First-principles data

[PET-OMat-S+D3(BJ) (machine-learned potential)] Mg4CdZnAs4 (Pm, No. 6), -1.5% biaxial strain parallel to (100): volume = 20.0 Å^3/atom
[PBEsol] Nb4VN5 (I4/mmm, No. 139): near-Fermi-level density of states (DOS, window half-width ≈ 0.2 eV) = 0.547 states/eV per atom, degree of spin polarisation around EF = 17.98 %, largest on-site spin moment = 1.198 μ_B
[PBEsol] SnSiO4 (P21/c), at 5 GPa: lattice parameter a = 5.226 Å, b lattice parameter = 4.522 Å, lattice constant c = 5.237 Å, calculated density = 6.062 g/cm³, mean nearest-neighbour distance = 1.811 Å, shortest Si–neighbor distance in the first coordination shell = 1.734 Å
[PBEsol] EuZnSi (Immm), -0.8% biaxial strain in the (100) plane: lattice parameter a = 4.195 Å, b lattice parameter = 7.228 Å, lattice constant c = 8.037 Å, calculated density = 6.689 g/cm³, mean nearest-neighbour distance = 2.634 Å, shortest Eu–neighbor distance in the first coordination shell = 3.124 Å
[PBEsol] SnC2O6 (C2), +1.5% shear strain between [001] and [010]: orientationally averaged effective hole mass (harmonic average) = 2.071 m_0, E_strain = 0.105 meV/atom, tangential stress = 0.218 GPa
[RPBE] zinc-blende aluminum arsenide, -0.75% [111] uniaxial strain: orientationally averaged effective hole mass (harmonic average) = 0.244 m_0
[TPSS] TiBrCl (P4/nmm, No. 129): largest on-site spin moment = 1.703 μ_B
[optB88-vdW] K2TaNbO6 (P4mm, No. 99), -0.75% [100] uniaxial strain: CBM effective mass = 0.41 m_0
[PBE+D3(BJ)] In2Ga2SSe3 (P3m1, No. 156): volume = 26.2 Å^3/atom
[revPBE+D3(BJ)] SrHgPBr (Pmm2, No. 25), +2% [010] uniaxial strain: volume = 29.0 Å^3/atom
[PBE] CaCu3V4O12 (Im-3, No. 204): magnetic moment per atom = 0.03 μB per atom
[PET-OMat-S (machine-learned potential)] HfTi2 (C2/m, No. 12), -2.4% [001] uniaxial strain: volume = 18.9 Å^3/atom
[PBEsol] orthorhombic platinum silicide (Pnma, No. 62), 12 GPa: distance from silicon to the furthest atom in its first coordination sphere = 2.782 Å, relative change in volume ΔV/V0 = -5.198 %
[PBEsol] Ga5Al3N8 (P3m1): CBM effective mass = 0.22 m_0
[PBEsol] Cu2As (P4/nmm, No. 129): volume = 13.7 Å^3/atom; vs experimental value: volume = 14.21 Å³/atom (diffraction)
[HSEsol] lanthanum aluminate (R3, No. 146): calculated direct gap Eg,dir = 5.686 eV; vs experimental value: LaAlO3 (R-3c): band gap = 5.6 eV (single crystal, optical measurement)